With LDA, we obtain for Ga2AlB2P5 (Cm) an average volume per atom of 16 A^3/atom. With PET-OMAD-S (machine-learned potential), we obtain for HgZnSSe (R3m) a G_VRH of 20.03 GPa, an E_Hill of 53.99 GPa, a C11 of 85.85 GPa, a C12 of 41.72 GPa, a C13 of 42.31 GPa and a C33 of 110.5 GPa. With PBEsol, we obtain for Au2Ga2SeTe3 (C2) an average nearest-neighbor distance at the 4-coordinate Au site of 2.670 Å. Calculations on Hf2Mo3VC6 (P3m1) with SG4 yield a formation enthalpy of -0.4 eV/atom. Calculations on Cs2VOF5 (I4mm) with HSE06 yield a calculated smallest direct gap of 4.934 eV. With r2SCAN-L, we obtain for Hf3VN4 (P-6m2) a calculated energy gap of 0.0 eV. Calculations on NbAu2 (I4/mmm) with BLYP yield an average volume per atom of 19 A^3/atom. In the lab, NbAu2 (P6/mmm) shows a volume of 16.89 Å³/atom (diffraction). With HSE06, we obtain for Cu2CdSiO4 (C2/m) a calculated energy gap of 2.1 eV. Calculations on monoclinic GaTe (uniaxial strain ε = +3% along [010]) with HSEsol yield a calculated smallest direct gap of 1.345 eV. As measured, unstrained GaTe (layered, C2/m) has a band gap of 1.8 eV (0 K). With PBEsol, we obtain for Sn4CdSeTe4 (R3m) a formation enthalpy of -0.3 eV/atom. Calculations on CaGa2Bi2O7 (R32) with PBEsol+D3(BJ) yield a directionally averaged hole effective mass (harmonic mean) of 2.813 m0. Calculations on Ca4Ga2Al (R-3m) with BEEF-vdW yield a D(E) averaged from about 0.2 eV below to about 0.2 eV above EF of 0.612 states/eV per atom. With PET-MAD-S 1.6 (machine-learned potential), we obtain for Y2GeS (I-42d) (with the lattice vectors of In2GeS) a min. optical phonon freq. at Γ (imag. as negative) of -58.66 cm-1. With r²SCAN, we obtain for Zr3Co4Ge4 (Immm) (-0.8% biaxial strain in the (001) plane) an average volume per atom of 15 A^3/atom. Calculations on Sc2NS (R3m) with PET-OMat-S (machine-learned potential) yield an average volume per atom of 15 A^3/atom. With r2SCAN+D3(BJ), we obtain for SrSb2Sc2O7 (R32) a CBM effective mass of 1.36 m0.